Simulation summary

Zn$_{2}$Hg$_{4}$STe$_{5}$ [P3m1] / r²SCAN / volume 31 Å3/atom
FeNi2S4 [C2/m], on the lattice of FeNi2Se4 / HSE (remark: doubtful) / highest spin moment of any atom 3.843 μB
NbW$_{2}$CN$_{2}$ [Amm2] / HSE / computed electronic band gap 0.0 eV
PdCu$_{2}$ [C2/m], pressure: 8 GPa / GGA-PBEsol (remark: without LO-TO splitting) / highest optical phonon frequency at Γ 274 1/cm
Ag$_{2}$BiGaO$_{4}$ [P$\bar{3}$m1] / HSE / B$_{0}$ 109 GPa
MgZn2SeTe2 [Imm2] / PBEsol+D3(BJ) (remark: doubtful: it includes the strain energy of another functional's geometry) / heat of formation -0.6 eV per atom
Y$_{2}$Pt$_{3}$AuAl$_{2}$ [P3m1] / PET-OMat-S (machine-learned potential) / volume 19 Å3/atom
titanite-type CaGe$_{2}$O$_{5}$ [C2/c], biaxial ε$_{∥}$ = +2%, (001) plane / r²SCAN / lowest ω$_{opt}$(Γ) (< 0 if imaginary) 88.18 1/cm / relative permittivity ε$_{r}$ (electronic contribution, averaged over directions) 3.550 / n$_{∞}$ (orientational average) 1.884
RbBeP [P$\bar{6}$m2] / HSE / lowest ω$_{opt}$(Γ) (< 0 if imaginary) 104.5 1/cm
SrCaNCl [R3m] / GGA-PBEsol / volume 20 Å3/atom
CuGeTe [Pmn2$_{1}$], lattice fixed to that of PdGeTe / r2SCAN+SOC / computed electronic band gap 0.0 eV
ScSb$_{3}$Se$_{4}$Te$_{2}$ [Pm] / rVV10 / G$_{Hill}$ 19.58 GPa / Hill Young's modulus E$_{H}$ 49.67 GPa / VRH Poisson's ratio 0.268 / harmonic mean of the directional hole effective masses 0.191 m0
CdMg$_{2}$SO$_{2}$ [Cm] / GGA-PBEsol / G$_{Hill}$ 20.93 GPa / Hill Young's modulus E$_{H}$ 57.81 GPa / highest Gamma-point phonon wavenumber of the calculated cell 556.8 1/cm / formation energy referenced to the P3m1 phases of CdMg$_{2}$O$_{3}$ and CdMg$_{2}$S$_{3}$ 51.46 meV per atom / VRH Poisson's ratio 0.381 / isotropic aggregate V$_{P}$ 5.247 km/s
Hg$_{3}$SeTe$_{2}$ [P3m1] / r²SCAN / theoretical density 7.735 g/cm^3 / average nearest-neighbour interatomic distance 2.760 Å / lattice parameter along the a axis 4.561 Å / c-axis lattice parameter 11.15 Å / mean bond length between the Hg site and its 4 nearest neighbours 2.793 Å
Y$_{2}$ZnSi [Amm2] / r²SCAN / volume 23 Å3/atom
Ga$_{2}$Al$_{4}$N$_{5}$P [P3m1], biaxial ε$_{∥}$ = +0.75%, (11$\bar{2}$0) plane / GGA-PBEsol / density of electronic states g(E) within roughly 0.4 eV on either side of the Fermi level 0.077 states/eV per atom / E(ε) − E(0) 1.428 meV per atom / mean in-plane normal stress in the tension-positive convention 2.384 GPa
SrIr2B2N [I4/mmm], at 5 GPa / r²SCAN / lowest ω$_{opt}$(Γ) (< 0 if imaginary) 126.2 1/cm
AlZn$_{3}$ [Pm$\bar{3}$m], lattice fixed to that of AlPd$_{3}$ / r²SCAN / density of electronic states g(E) within roughly 0.2 eV on either side of the Fermi level 0.280 states/eV per atom / average Fermi velocity 13.92 10⁵ m/s
CrMo$_{4}$ [R$\bar{3}$m] / LDA / volume 14 Å3/atom
hexagonal Be$_{3}$N$_{2}$ / HSE / volume 7 Å3/atom [measured: Be3N2 (Ia-3): volume 6.75 Å³/atom (diffraction)]
Ni2SiO4 [Fd-3m] / Hartree-Fock / lowest ω$_{opt}$(Γ) (< 0 if imaginary) 163.4 1/cm
Mg2CdZnO4 [I-42m] / HSE / computed E$_{g}$^dir 2.998 eV / harmonic mean of the directional hole effective masses 0.908 m0 / G$_{Hill}$ 40.66 GPa / Hill Young's modulus E$_{H}$ 110.0 GPa / C$_{11}$ 154.2 GPa / C$_{12}$ 111.7 GPa
MoRh$_{2}$Al$_{3}$ [P4/mmm] / r²SCAN / computed electronic band gap 0.0 eV
Al$_{4}$PAs$_{2}$Sb [R3m], +3% strain along the [0001] axis, no transverse cell relaxation / GGA-PBEsol / E(ε) − E(0) 8.683 meV per atom / longitudinal stress in uniaxial tension (+) or compression (−) 3.890 GPa
La$_{2}$Zn$_{2}$Sn [Immm] / BEEF-vdW / heat of formation -0.5 eV per atom
ZnTiF$_{6}$ [Fm$\bar{3}$m], biaxial ε$_{∥}$ = +3%, (001) plane / r²SCAN (remark: without LO-TO splitting) / highest optical phonon frequency at Γ 651 1/cm
Zn$_{5}$S$_{2}$SeTe$_{2}$ [R3m] / AM05 / harmonic mean of the directional hole effective masses 0.257 m0
ScZrZnCd [I4/mmm] / GGA-PBEsol / density of electronic states g(E) within roughly 0.2 eV on either side of the Fermi level 0.988 states/eV per atom / G$_{Hill}$ 35.43 GPa / Hill Young's modulus E$_{H}$ 94.35 GPa / C$_{11}$ 150.9 GPa / C$_{12}$ 40.54 GPa / C$_{13}$ 86.20 GPa
Mg2NbPd3 [P4/mmm], +2% biaxial strain in the (100) plane / r²SCAN (remark: without LO-TO splitting) / highest optical phonon frequency at Γ 272 1/cm
WB [I4$_{1}$/amd], lattice fixed to that of VB / GGA-PBEsol / intrinsic resistivity at 300 K 8 μΩ·cm [measured: unstrained WB (β, orthorhombic Bf CrB-type, Cmcm): resistivity 25 μΩ cm]
Sr2CaCu [P4mm], on the lattice of Sr2CaAu / HISS / computed electronic band gap 0.0 eV
MgV$_{3}$N [Pm$\bar{3}$m] / SevenNet-0 (machine-learned potential) / heat of formation -0.5 eV per atom